HSE06 hybrid DFT predicts that monoclinic Ba₂BiTaO₆ has a calculated least direct gap of 3.60 eV and a calculated band gap with spin-orbit coupling of 2.91 eV. In the lab, Ba2BiTaO6 (R-3) shows a band gap of 3.2 eV (film, 40 nm, optical absorption).
HSE06 hybrid DFT predicts that ZnTeF₆ in R-3 has a calculated least direct gap of 5.43 eV and a calculated band gap with spin-orbit coupling of 4.84 eV.